With DFT-PBE, we obtain for Fe5Rh4Cu (P4/m, #83) a calculated band gap of 0.00 eV. In the lab, SrTiO3 (Pm-3m) shows a band gap of 3.2 eV (298 K). With GW (G0W0@PBE), we obtain for SrTiO3 (P4mm) a calculated band gap of 3.37 eV. With PW91, we obtain for NaAgIn2S4 (C2/m, #12) (at 1 GPa) a calculated band gap of 0.99 eV. With HSE06@PBE, we obtain for SnSiO4 (I41md) (+1.2% biaxial strain in the (001) plane) a calculated band gap of 4.29 eV. Calculations on Li2NbBiO6 (R-3, #148) (+1.5% uniaxial strain along [0001], other dimensions held) with PBE0@PBE yield a calculated band gap of 3.54 eV. In the lab, unstrained MoGe2 (phase not stated) shows a band gap of 0 eV (metallic, no gap). Calculations on MoGe2 (Pnma, #62) (+3% uniaxial strain along [001]) with WC yield a calculated band gap of 0.00 eV. With HSE06@PBE, we obtain for Hg3S2Se (C2, #5) a calculated band gap of 1.59 eV. Measurements on unstrained BP (adamantine, F-43m) find a band gap of 2.0 eV (300 K). Calculations on zinc-blende BP (F-43m) (-1.5% uniaxial strain along [111], other dimensions held) with HSEsol yield a calculated band gap of 1.77 eV. In experiments on GeO2 (rutile, P42/mnm), the band gap is 4.68 eV (10 K, optical absorption). Calculations on GeO2 (C2/c, #15) with RPBE yield a calculated band gap of 3.52 eV. Calculations on YGaN2 (P-4m2) with HSE06@PBE yield a calculated band gap of 1.49 eV. Calculations on ordered In0.5Ga0.5S (R3m, #160) (on the lattice of InGaSe2) with HSE06@PBE yield a calculated band gap of 1.08 eV. Calculations on Sn2S3Se (Cm) with HSE06@PBE yield a calculated band gap of 1.70 eV. Calculations on LaCaBi (I4/mmm, #139) (on the lattice of SrCaBi) with DFT-PBEsol yield a calculated band gap of 0.00 eV. Calculations on Li2TaNbO6 (R-3, #148) (-1.5% uniaxial strain along [11-20]) with HSE06@PBE yield a calculated band gap of 4.74 eV. Calculations on In2GeSiO7 (Cm, #8) (+2.25% shear strain between [001] and [010]) with HSE06@PBE yield a calculated band gap of 4.27 eV. When SnSe2 (P-3m1) is measured, the band gap is 1.0 eV (n-type). Calculations on 1T-SnSe2 (P-3m1, #164) (at 1 GPa) with PBE0 yield a calculated band gap of 1.41 eV.